According to DFT-LDA, RuAl2 (space group Fddd) (-1% biaxial strain in the (100) plane) (remark: doubtful: the gap is so narrow that the bands may be crossed or inverted) has a calculated VBM–CBM gap of 0.14 eV. In experiments on unstrained RuAl2 (Fddd), the band gap is 0.3 eV (polycrystal, 95% dense, Arrhenius fit of resistivity above 500 K).
According to HSE06 hybrid DFT, InAl3AsSb3 (space group Pm) has a harmonic mean of the directional hole effective masses of 0.170 m₀.
According to DFT (PBEsol), Ba2InO3Br (space group P4/nmm) has a cell volume per atom of 19.7 A^3/atom.
At the r2SCAN meta-GGA level, Li$_{2}$AlBSe$_{4}$ (space group I$\bar{4}$) shows a cell volume per atom of 20.6 A^3/atom.
At the DFT (PBEsol) level, Co$_{2}$Pt$_{2}$NiAl (space group P4mm) shows a DOS within ~0.2 eV of E$_{F}$ of 0.971 states/eV per atom, a spin polarization ratio near the Fermi energy of -43.01 %, a G$_{H}$ of 102.7 GPa, a modulus of elasticity (Hill average) of 267.2 GPa, an elastic stiffness c11 of 389.1 GPa and an elastic stiffness c12 of 118.5 GPa.
According to vdW-DF2, BaSn2N2 (space group R-3m) (remark: doubtful: it relaxed to a cell whose proportions differ from the given one's by over 8%) has a cell volume per atom of 23.6 A^3/atom.
According to r2SCAN meta-GGA, Heusler HfPd$_{2}$Sn (space group Fm$\bar{3}$m) (+1.6% (001) biaxial strain) has a frequency of the lowest Γ-point optical mode (negative values denote imaginary frequencies) of 89.71 cm^-1.
At the DFT-LDA level, Mg$_{7}$S$_{3}$SeTe$_{3}$ (space group R3m) shows a calculated smallest valence-to-conduction band gap at the same k-point of 1.027 eV.
According to MACE-MPA-0 (machine-learned potential), TiPdAg$_{2}$ (space group Pmmn) has a bulk elastic modulus of 121 GPa.
According to MACE-MPA-0+D3(BJ) (machine-learned potential), Ba$_{2}$Sr$_{2}$O$_{3}$ (space group Cmm2) has a formation energy per atom of -2.26 eV/atom.
According to DFT (PBEsol), A15 Mo$_{3}$Ir has a cell volume per atom of 15.0 A^3/atom.
According to r2SCAN meta-GGA, KAgC$_{2}$ (space group P4/mmm) (-2.25% (110) biaxial strain) has an E$_{strained}$ − E$_{unstrained}$ of 13.92 meV per atom and a half-trace of the in-plane stress tensor (compression negative) of -4.413 GPa.
At the HSE06 hybrid DFT level, ZnCdSn$_{2}$P$_{3}$Sb (space group P1) shows a calculated VBM–CBM gap of 0.91 eV.
At the HSE06 hybrid DFT level, Li2ZrO3 (space group Cmmm) shows a frequency of the lowest Γ-point optical mode (negative values denote imaginary frequencies) of 224.5 cm^-1.
At the r2SCAN meta-GGA level, InP shows a calculated VBM–CBM gap of 1.04 eV. In experiments on it, the band gap is 1.35 eV (cubic (-43m)).
At the HSE06 hybrid DFT level, Ti$_{2}$HfC (space group P6$_{3}$/mmc) shows a calculated VBM–CBM gap of 0.00 eV.
At the MS2 level, LaPO3 (space group R3m) shows a calculated smallest valence-to-conduction band gap at the same k-point of 3.864 eV.
At the r2SCAN meta-GGA level, L12 TiCo$_{3}$ (-1.2% (110) biaxial strain) (remark: doubtful) shows a D$_{calc}$ of 8.212 g cm⁻³, a mean nearest-neighbor separation of 2.505 Å, a shortest center-to-vertex distance in the Co coordination polyhedron of 2.505 Å, a maximum distance from Co to its first-shell neighbors of 2.559 Å and a lattice strain perpendicular to the (110) planes of 0.915 %.
At the r2SCAN+rVV10 level, ZrIrPtNi (space group Pmmm) shows a cell volume per atom of 14.8 A^3/atom.
According to PBEsol+SOC, TiMnAlGa (space group I4/mmm) has a DOS within ~0.4 eV of E$_{F}$ of 0.704 states/eV per atom, a largest atomic spin magnetic moment of 2.323 μB and a magnitude of the largest atomic orbital magnetic moment of 0.021 μB.
At the HSE06 hybrid DFT level, WMoRu4Cu2 (space group Amm2) shows a DOS within ~0.2 eV of E$_{F}$ of 0.640 states/eV per atom.
At the r2SCAN meta-GGA level, RaSr$_{2}$Se$_{3}$ (space group P$\bar{3}$m1) (+1% (11$\bar{2}$0) biaxial strain) shows a unit-cell edge length a of 4.589 Å, a c of 11.35 Å, a D$_{calc}$ of 5.162 g cm⁻³, a mean nearest-neighbor separation of 3.208 Å, a shortest center-to-vertex distance in the Se coordination polyhedron of 3.175 Å and a maximum distance from Se to its first-shell neighbors of 3.386 Å.
At the HISS level, CoPdSi$_{2}$ (space group Pmc2$_{1}$) shows a cell volume per atom of 12.7 A^3/atom.
At the r2SCAN meta-GGA level, Heusler NbRu2Ga (space group Fm-3m) shows a frequency of the lowest Γ-point optical mode (negative values denote imaginary frequencies) of 193.6 cm^-1.
At the DFT (PBEsol) level, Ta$_{3}$W$_{2}$Mo (space group Cmmm) shows a DOS within ~0.4 eV of E$_{F}$ of 0.656 states/eV per atom, a G$_{H}$ of 98.04 GPa, a modulus of elasticity (Hill average) of 260.9 GPa, a max. Γ phonon freq. (computed cell) of 233.8 cm^-1, an excess enthalpy over a mechanical mixture of Cmmm W$_{5}$Mo and Cmmm Ta$_{5}$Mo of -111.7 meV per atom and a Hill-averaged Poisson ratio of 0.331.
According to r2SCAN meta-GGA, LaPbSbO6 (space group P312) (+1% biaxial strain in the (11-20) plane) has an E$_{strained}$ − E$_{unstrained}$ of 1.519 meV per atom and a half-trace of the in-plane stress tensor (compression negative) of 1.622 GPa.
At the DFT (PBEsol) level, Cd$_{2}$HgS$_{2}$Se (space group Imm2) shows a G$_{H}$ of 16.30 GPa, a modulus of elasticity (Hill average) of 44.69 GPa, a Hill-averaged Poisson ratio of 0.371, a polycrystalline longitudinal sound velocity of 3.623 km s⁻¹ and a transverse sound velocity v$_{t}$ of the polycrystalline aggregate of 1.642 km s⁻¹.
At the rev-vdW-DF2 level, Nb$_{2}$B (space group R3m) (remark: doubtful: it includes the strain energy of another functional's geometry) shows a formation energy per atom of -0.24 eV/atom.
At the r2SCAN meta-GGA level, Ti$_{5}$VNiPd (space group Pmm2) (+4.5% (100) biaxial strain) shows a DOS within ~0.2 eV of E$_{F}$ of 1.099 states/eV per atom, an E$_{strained}$ − E$_{unstrained}$ of 44.59 meV per atom and a half-trace of the in-plane stress tensor (compression negative) of 9.603 GPa.
According to HSE06 hybrid DFT, ScInS$_{2}$ (space group P6$_{3}$/mmc) (-3% (0001) biaxial strain) has a calculated VBM–CBM gap of 0.93 eV.
According to r2SCAN meta-GGA, HgZn$_{3}$TeS$_{3}$ (space group Cm) has a cell volume per atom of 23.2 A^3/atom.
At the DFT (PBEsol) level, Li$_{2}$CuBiS$_{4}$ (space group I$\bar{4}$2m) (remark: doubtful: the cell and its end members may not have kept one structure) shows an excess enthalpy over a mechanical mixture of I$\bar{4}$2m Cu$_{3}$BiS$_{4}$ and I$\bar{4}$2m Li$_{3}$BiS$_{4}$ of 9.585 meV per atom.